Formula	Symmetry	System	experimental value	Functional	Remark	Result
Ba2CaSb2	P-3m1	on the lattice of Ba2SrSb2	-	hybrid DFT (HSE06)	-	computed min. direct gap 0.832 eV
ordered HfIrCoIn₀.₅Ga₀.₅	P4̄m2	-	-	PET-OMat-S (machine-learned potential)	-	bulk modulus K 175 GPa
C2I4O2Pt2	C2/c	-	-	rVV10	doubtful	harmonic mean of the directional hole effective masses 2.000 m0
AlZnTi	P6₃/mmc	uniaxial strain ∥ [11̄00]: +1%	-	DFT (r2SCAN)	-	volume per atom 15.4 Å³/atom
ordered Cs₀.₂₅Rb₀.₂₅K₀.₅CaP	I4mm	-	-	SevenNet-l3i5 (machine-learned potential)	-	bulk modulus K 21 GPa
C₆H₄BCl₃N₂Se	C2/m	pressure: 3 GPa	-	HSE06+D3(BJ)	-	computed min. direct gap 2.171 eV
Ni₂Pt₇	P3̄1m	antiferromagnetic order between adjacent (112̄0) planes	-	DFT (PBEsol)	-	volume per atom 14.2 Å³/atom
MgPb₄Se₃Te₂	R3̄m	-	-	hybrid DFT (HSE06)	-	ρ 7.563 g/cm3; mean nearest-neighbor separation 3.050 Å; lattice parameter a 4.356 Å; lattice parameter c 53.93 Å; mean bond length between the Mg site and its 6 nearest neighbours 2.880 Å
AuCd5Ga4	R-3m	-	-	DFT (r2SCAN)	-	ρ 8.634 g/cm3; mean nearest-neighbor separation 2.962 Å; lattice parameter a 2.962 Å; lattice parameter c 78.83 Å; mean bond length between the Cd site and its 12 nearest neighbours 3.049 Å
Ti3Se5	C2/c	-	-	WC	doubtful: the average over energy may be far from the value at the Fermi level itself, and can even change the other way	near-Fermi-level density of states (DOS, window half-width ≈ 0.4 eV) 0.664 states/eV per atom
Fe₆N	P3̄1m	-	-	DFT (PBEsol)	-	near-Fermi-level density of states (DOS, window half-width ≈ 0.2 eV) 1.018 states/eV per atom; spin polarisation in the vicinity of the Fermi level -24.63 %; largest on-site spin moment 1.945 μ_B
KLiCdSe2	C2/m	-	-	DFT-LDA	-	enthalpy of formation -1.00 eV atom⁻¹
Ruddlesden-Popper ZrBa₂O₄	-	uniaxial strain ∥ [001]: +3%	unstrained ZrBa2O4 (I4/mmm): volume = 17.16 Å³/atom (diffraction)	rigid-ion Morse (force field)	-	volume per atom 17.4 Å³/atom
PdAuIn2	P-3m1	-	-	DFT (PBEsol)	-	volume per atom 20.8 Å³/atom
PbGeTeO6	P-6c2	-	-	DFT (PBEsol)	-	Debye characteristic temperature from elastic data 359.1 K
AlNi₅Fe	P4/mmm	-	-	DFT (PBEsol)	not the ground state	ρ 7.613 g/cm3; mean nearest-neighbor separation 2.424 Å; lattice parameter a 3.469 Å; lattice parameter c 6.820 Å; mean bond length between the Fe site and its 12 nearest neighbours 2.452 Å
Ti₃Si₅Ge	C2	-	-	DFT-LDA	-	near-Fermi-level density of states (DOS, window half-width ≈ 0.2 eV) 0.426 states/eV per atom
TiPt7	Fm-3m	-	-	PET-OMat-S (machine-learned potential)	-	bulk modulus K 232 GPa
NbKS₃	Amm2	-	-	revM06	doubtful: the step to a band edge, which was taken from another method's bands, may not hold here	computed min. direct gap 3.213 eV
ordered Sn₂BTe₀.₅Se₀.₅	P6̄m2	at the lattice parameters of Sn₄C₂TeSe	-	hybrid DFT (HSE06)	-	computed bandgap 0.00 eV
ordered Cd₀.₂₅Mg₀.₇₅S₀.₅Te₀.₅	R3m	-	-	DFT (PBEsol)	-	harmonic mean of the directional hole effective masses 0.310 m0
GaTaY	P4/nmm	-	-	DFT (PBEsol)	-	computed bandgap 0.00 eV
Zr2Co2Ni	Immm	+0.8% biaxial strain in the (001) plane	-	DFT (r2SCAN)	-	near-Fermi-level density of states (DOS, window half-width ≈ 0.2 eV) 1.106 states/eV per atom; strain energy 1.024 meV per atom; mean in-plane normal stress in the tension-positive convention 1.446 GPa
Na2CdSnSSe3	Cm	-	-	DFT (PBEsol)	without LO-TO splitting	highest Γ-point phonon frequency 320 cm^-1
AlAg₇	Fm3̄m	-	-	DFT (PBEsol)	-	bulk modulus K 121 GPa
Pt₅Ge	C2/m	-	-	PET-MAD-S 1.6 (machine-learned potential)	-	volume per atom 15.5 Å³/atom
Mg4Nb4FeRu3Ni4	P-43m	-	-	DFT-LDA	-	near-Fermi-level density of states (DOS, window half-width ≈ 0.4 eV) 0.784 states/eV per atom
ZrTaNb	P3m1	-	-	DFT (PBEsol)	-	near-Fermi-level density of states (DOS, window half-width ≈ 0.2 eV) 1.393 states/eV per atom; average Fermi velocity 2.936 10⁵ m/s
Al₅Cu₃Pt₂	P4/mmm	uniaxial strain ∥ [110]: +3.6%	-	HSE12s	-	computed bandgap 0.00 eV
WNbTa₆C₄N₄	Fmm2	uniaxial strain ∥ [010]: -1%	-	PET-OMat-S (machine-learned potential)	-	volume per atom 11.1 Å³/atom
Ga₂AuPdZr₂	P3̄m1	P3̄m1 chemical order, 38% hetero-pairs	-	DFT (PBEsol)	doubtful	E_rel (reference: P3̄m1 ordering, 25% unlike pairs) 2.758 meV per atom
ordered Cd₀.₅Hg₀.₅VO₃	P1	P1 chemical order, 50% hetero-pairs	-	DFT (PBEsol)	-	ρ 4.612 g/cm3; mean nearest-neighbor separation 1.812 Å; lattice parameter a 5.576 Å; b-axis lattice constant 7.193 Å; lattice parameter c 9.869 Å